Computed values

Compound, Space group, Case, expt., Functional, Average volume per atom [Å³/atom]
YTiGe, "P4/nmm, no. 129", -, volume = 20.85 Å³/atom (diffraction), r2SCAN meta-GGA, 21.0
Zr2AuC, "R-3m, no. 166", -, -, SOGGA, 16.5
La2PtCu, Amm2, -2.4% biaxial strain in the (100) plane, -, mBEEF, 24.3
Mg4SeTe3, R3m, -, -, PBEsol+D3, 31.2